crystal & space group & case & functional & remark & result & measured \\
\hline
Y-Ag compound YAg$_{2}$ & I4/mmm & - & DFT (LDA) & - & a-axis lattice constant 3.629 Å; lattice parameter c 9.009 Å & a = 3.701, c = 9.201 Å (MoSi2 type) \\
Ca-Ga compound CaGa$_{2}$ & P6$_{3}$/mmc & (10$\bar{1}$0) surface, 3.8 Å slab & DFT (LDA) & - & DOS within ~0.2 eV of E$_{F}$ 0.618 states/eV per atom & - \\
NbWMo2S8 & P-6m2 & - & optB88-vdW & - & DOS within ~0.4 eV of E$_{F}$ 0.197 states/eV per atom & - \\
HfSn$_{3}$Se$_{8}$ (hafnium tin selenide) & P$\bar{3}$m1 & two-dimensional structure, 3-layer & HSE06@PBE & - & electron affinity χ 5.6 eV & - \\
YNbO$_{4}$ (yttrium niobium oxide) & P2$_{1}$/c & - & HSE06@PBE & - & calculated electronic band gap 4.1 eV & YNbO4 (monoclinic fergusonite, C2/c): band gap 4.56 eV (powder, 300 K, diffuse reflectance) \\
Mo-Ir compound MoIr & R$\bar{3}$m & (10$\bar{1}$0) surface, 3.9 Å slab & r2SCAN+rVV10 & doubtful: it includes the strain energy of another functional's geometry & surface energy 3.2 J m-2 & - \\
hcp Zn & P6$_{3}$/mmc & - & DFT (PBE) & - & DOS within ~0.2 eV of E$_{F}$ 0.198 states/eV per atom; mean Fermi velocity ⟨v$_{F}$⟩ 13.75 10⁵ m/s & - \\
Ni-Mn compound NiMn & R$\bar{3}$m & (10$\bar{1}$0) surface, 4.9 Å slab & DFT (PBE) & doubtful & work function φ 4.2 eV & - \\
K$_{4}$Ta$_{2}$Sb$_{2}$O$_{11}$N & P4mm & middle one of the dopant pairs & DFT (PBEsol) & - & a-axis lattice constant 7.968 Å; lattice parameter c 8.028 Å; minimum N–N separation 3.966 Å & - \\
MoSSe & P-6m2 & - & PBE0 & - & calculated largest energy gap near the Fermi level 1.695 eV; calculated energy gap between occupied and unoccupied states 1.695 eV & MoSSe (Janus 1H monolayer, P3m1): optical gap 1.75 eV (monolayer, 77 K, photoluminescence) \\
willemite-II Si3N4 & I-43d & neutral Si-on-N antisite, 28-atom cell & DFT (PBE) & - & net spin magnetisation per cell 1 μB; highest spin moment of any atom 0.178 μB & - \\
ordered Zr$_{0.5}$Ti$_{0.5}$Si(100) slab & Pmn2$_{1}$ & 7.5 Å slab & DFT (PBE) & - & DOS within ~0.2 eV of E$_{F}$ 0.583 states/eV per atom & - \\
BTaO4 & I41/amd & (110) surface, 13.2 Å film & DFT (PBE) & - & calculated minimum vertical band gap 3.388 eV & - \\
ordered Sn$_{0.5}$GeSi$_{1.5}$N$_{4}$ & Pm & C substituting for N (site 2 of 8), x_C = 12.5% & DFT (r2SCAN) & doubtful & net spin magnetisation per cell 0.250 μB; highest spin moment of any atom 0.094 μB & - \\
GaGeTe & R-3m & neutral Cu interstitial, 24-atom cell, from the pure elements & PBE+D3 & doubtful: it includes the strain energy of another functional's geometry & formation energy 1.5 eV & - \\
Cs$_{2}$Se$_{3}$ (cesium selenide) & Cmc2$_{1}$ & - & DFT (PBE) & - & a-axis lattice constant 8.097 Å; b 11.78 Å; lattice parameter c 8.479 Å; density 4.128 g cm⁻³; average distance from each atom to its closest neighbor 2.887 Å; shortest interatomic distance 2.404 Å & a = 8.015, b = 11.406, c = 8.282 Å (diffraction, on the paper's own axes) \\
Zn$_{3}$NiTiSiO$_{8}$ & R3m & - & CHGNet 0.3.0 (machine-learned potential) & - & B$_{0}$ 163 GPa & - \\
TiNbC$_{2}$ (titanium niobium carbide) & R$\bar{3}$m & - & DFT (PBEsol) & - & formation energy -0.8 eV per atom & - \\
delafossite AuAlO$_{2}$ & R$\bar{3}$m & - & MACE-MPA-0 (machine-learned potential) & - & B$_{0}$ 166 GPa & - \\
MnP-type NiSi(100) slab & - & 15.3 Å slab & PBE+D2 & - & work function φ 4.8 eV & NiSi (Pnma): work function 4.82 eV \\
SiGe & Cm & neutral Si vacancy (site 5 of 5), 30-atom cell, Si-rich & DFT (PBE) & doubtful: it includes the strain energy of another functional's geometry & formation energy 2.2 eV & - \\
Ti$_{2}$MoNiSi$_{4}$ (titanium molybdenum nickel silicide) & Pm & - & RPBE & - & calculated electronic band gap 0.0 eV & - \\
InC (indium carbide) & P6$_{3}$/mmc & (0001) surface, 10.0 Å slab & DFT (r2SCAN) & - & DOS within ~0.2 eV of E$_{F}$ 0.457 states/eV per atom & - \\
Zr$_{2}$As$_{3}$Se & P4mm & - & DFT (PBE) & - & DOS within ~0.4 eV of E$_{F}$ 0.247 states/eV per atom & - \\
α-cristobalite SiO$_{2}$(001) slab & - & 10.7 Å slab & HSEsol & - & calculated electronic band gap 5.4 eV & bulk SiO2 (amorphous): band gap 8.8 eV (photoconductivity threshold taken as the gap) \\
Hf$_{2}$ZrS$_{3}$Se$_{3}$ & - & neutral S-on-Se antisite (next to 1 Hf and 2 Zr) in a sheet, 27-atom simulation cell & DFT (PBEsol) & - & electron affinity χ 5.2 eV & - \\
ZrPtS$_{2}$Se$_{2}$ & Pm & two-dimensional structure, 1 layer thick & HSE06@PBE & - & calculated minimum vertical band gap 1.763 eV & - \\
WGeSi & I4mm & (110) surface, 11.5 Å film & vdW-DF & doubtful & DOS within ~0.2 eV of E$_{F}$ 0.569 states/eV per atom & - \\
NiAs-type VP(10$\bar{1}$0) slab & - & 10.7 Å slab & DFT (PBEsol) & - & DOS within ~0.2 eV of E$_{F}$ 0.872 states/eV per atom & - \\
Ti-Ru-Ag-Al compound TiRuAgAl & F$\bar{4}$3m & - & DFT (PBE) & - & formation energy -0.3 eV per atom & - \\
Pd$_{4}$Al$_{3}$Ge (palladium aluminum germanide) & R3 & - & DFT (PBE) & - & DOS within ~0.4 eV of E$_{F}$ 0.206 states/eV per atom & - \\
TaMoN$_{2}$ (tantalum molybdenum nitride) & P$\bar{6}$ & - & PET-OMat-S (machine-learned potential) & - & formation energy -0.7 eV per atom & - \\